DFT results

rhombohedral NaLaScNbO₆ in R3 by HSE06 hybrid DFT → volume 13.6 Å³/atom
monoclinic ZrMoS₄ in Pm, biaxial ε∥ = -1.5%, (001) plane by r²SCAN+D3(BJ) → volume 19.3 Å³/atom
rutile vanadium dioxide by r2SCAN meta-GGA → volume 9.7 Å³/atom [measured: volume = 9.77 Å³/atom (diffraction)]
tetragonal Ba₂In₂O₅ (barium indate) in P4/mmm by SevenNet-l3i5 (machine-learned potential) → volume 17.2 Å³/atom [measured: Ba2In2O5 (Ima2): volume = 16.97 Å³/atom (diffraction)]
tetragonal InAl₂NAs₂ in I4̄m2, biaxial ε∥ = +3%, (001) plane by SevenNet-0 (machine-learned potential) → volume 19.6 Å³/atom
rhombohedral CdSiF₆ in R3̄ by r²SCAN+D3(BJ)-ATM → volume 12.0 Å³/atom
orthorhombic TaGa₃ in Fmmm by r2SCAN meta-GGA → volume 15.6 Å³/atom [measured: TaGa3 (I4/mmm): volume = 16.05 Å³/atom (diffraction)]
orthorhombic Ni₂AuCu in Cmmm by PET-OMat-S (machine-learned potential) → volume 12.9 Å³/atom
hexagonal lanthanum oxide in P3̄m1 by PET-MAD-S 1.6+D3(BJ) (machine-learned potential) → volume 16.1 Å³/atom [measured: La2O3 (Ia-3): volume = 18.62 Å³/atom (diffraction)]
CdPb2HgS3Se in Pm by MACE-MPA-0 (machine-learned potential) → volume 31.3 Å³/atom
tetragonal TaAu in P4/mmm by PET-OMAD-S (machine-learned potential) → volume 16.9 Å³/atom
monoclinic AgCdAlS₃ in Cm by optB88-vdW+U → volume 22.9 Å³/atom
orthorhombic HgMg₂ZnSeTe₃ in Amm2 by DFT-LDA → volume 30.0 Å³/atom
cubic Rh₇Sn in Fm3̄m by GFN1-xTB (tight binding) → volume 14.0 Å³/atom
monoclinic In₅P₂As₂Sb in Cm, uniaxially strained by -0.8% along [100] by r2SCAN meta-GGA → volume 28.4 Å³/atom
HfSnSe4 in P2/m by r²SCAN+D3(BJ) → volume 26.0 Å³/atom
orthorhombic Ta₂NiIrPt₂Zn₂ in C222, biaxial ε∥ = -0.8%, (001) plane by CHGNet 0.3.0 (machine-learned potential) → volume 15.0 Å³/atom
orthorhombic Y₆Zn₃AlGa₂ in Immm, uniaxially strained by +1.2% along [001] by DFT (PBEsol) → volume 22.2 Å³/atom
AlInGa4P4Sb2 in C2 by B3LYP → volume 24.9 Å³/atom
hexagonal InAlO₃ in P6₃/mmc, under 3 GPa pressure by r2SCAN meta-GGA → volume 10.7 Å³/atom
tetragonal KLiHgTe₂ in I4̄m2 by r2SCAN meta-GGA → volume 31.3 Å³/atom
HfTi3N2 in Imma by r2SCAN meta-GGA → volume 13.1 Å³/atom
orthorhombic Cu₂ZnSnSe₂S₂ in Cmm2 by HSE06 hybrid DFT → volume 21.7 Å³/atom
Cu2Ag in P-3m1 by DFT (PBEsol) → volume 13.2 Å³/atom
AuIn4AlTe8 in P-42m by r2SCAN meta-GGA → volume 35.0 Å³/atom
trigonal Si₂GeSSe₅ in P3m1 by rVV10 → volume 22.2 Å³/atom
tetragonal TaTi₂Ru₃ in P4/mmm by DFT (PBEsol) → volume 14.6 Å³/atom
cubic Mg₂GeO₄ (magnesium orthogermanate) in Fd3̄m, uniaxially strained by +3.6% along [001] by r2SCAN meta-GGA → volume 10.2 Å³/atom [measured: unstrained Mg2GeO4 (Fd-3m): volume = 10.01 Å³/atom (diffraction)]
trigonal RuNi in P3̄m1 by r2SCAN meta-GGA → volume 12.2 Å³/atom
trigonal Hg₄BiSb₇ in P3m1 by mBEEF → volume 28.8 Å³/atom
h-MgO in P63/mmc by PET-MAD-S 1.6 (machine-learned potential) → volume 11.0 Å³/atom [measured: MgO (Fm-3m): volume = 9.35 Å³/atom (300 K, diffraction)]
monoclinic RbNaI₂O₆ in Pm by SevenNet-l3i5 (machine-learned potential) → volume 19.1 Å³/atom